Calculated properties

Compound  Space group  System  Method  Remark  Average volume per atom [Å³ per atom]  experiment
Rb2CuAgHfTe4  C222  at 3 GPa  DFT-HSE06  -  30.6  -
CsErTe2  R-3m  -  MACE-MPA-0 (machine-learned potential)  -  39.7  -
Al2Fe3Ge  R-3m  -  DFT-PBEsol  not the ground state  12.6  -
Hg2Zn5Se2Te5  R3m  -  PET-OMat-S (machine-learned potential)  -  29.9  -
SnGeSeTe  Pmmm  at 2 GPa  PET-MAD-S 1.6 (machine-learned potential)  -  26.4  -
Ag2CuPTe4  I-4  -  DFT-PBEsol  -  27.8  -
Hf2TaWCr8  P-4m2  -  MS-B86bl  -  13.7  -
HfTiGe2O8  Imm2  +1.5% biaxial strain in the (001) plane  PET-OMat-S (machine-learned potential)  -  11.0  -
chalcopyrite ZnSnAs2  -  +1.6% uniaxial strain along [110]  DFT-PBEsol  -  25.3  unstrained ZnSnAs2 (I-42d): volume 25.04 Å³/atom (diffraction)
LiC2O2  C2/m  -  MACE-MPA-0 (machine-learned potential)  -  11.7  -
Cu4Al2InBS8  C2  +1% biaxial strain in the (001) plane  PET-OMAD-S (machine-learned potential)  -  17.7  -
HfNb2MoC4  C2/m  -0.75% uniaxial strain along [001]  PET-MAD-S 1.6 (machine-learned potential)  -  11.2  -
Co3Ni4Pt  P2/m  -  DFT-PBEsol  -  11.1  -
Ga4In3P5As2  R3m  -  DFT-r2SCAN  -  23.3  -
BaNiPb2  Cmcm  +0.5% uniaxial strain along [100]  PET-MAD-S 1.6 (machine-learned potential)  -  28.4  -
Ta4VFe3  I4/mmm  -  DFT-PBEsol  -  14.1  -
PbSiO3  Pm-3m  -  DFT-r2SCAN  -  10.2  PbSiO3 (P2/c): volume 14.93 Å³/atom (diffraction)
Pt2Al  P6_3/mmc  -  PET-OMat-S (machine-learned potential)  -  15.1  -
Hf3Rh2PdAl3  P-62m  -  MS-B86bl  -  16.9  -
As2SSe2  R-3m  -  PBEsol+D3(BJ)  -  21.0  -
Al2Se3  Pna2_1  -  DFT-PBEsol  -  21.5  Al2Se3 (Cc): volume 24.63 Å³/atom (diffraction)
KLaNb2O6  C2/m  -  DFT-PBEsol  -  17.7  -
MgAg2HfSe4  I-4  -  HSE12s  -  27.7  -
HfMnAu6  C2/m  -  HISS  -  17.6  -
Hg3ZnSe4  Amm2  -  DFT-PBEsol  -  27.1  -
Pb2CdZnSe4  Pm  -  DFT-HSE06  -  32.1  -
Ta2Ru5Co  P4/mmm  -  PET-OMat-S (machine-learned potential)  -  14.4  -
Mo5Ge3  I4/mcm  -0.75% uniaxial strain along [110]  DFT-r2SCAN  -  15.0  -
K2Li4SbAs  Pmm2  +2.25% biaxial strain in the (001) plane  DFT-r2SCAN  -  26.1  -
TbPdC2  Amm2  -  DFT-PBEsol  -  13.4  -
Pb2Cd3SnS6  P3m1  -  DFT-r2SCAN  -  23.0  -
Hf3Ta2N5  C2/m  +1.2% biaxial strain in the (001) plane  PET-MAD-S 1.6 (machine-learned potential)  -  11.4  -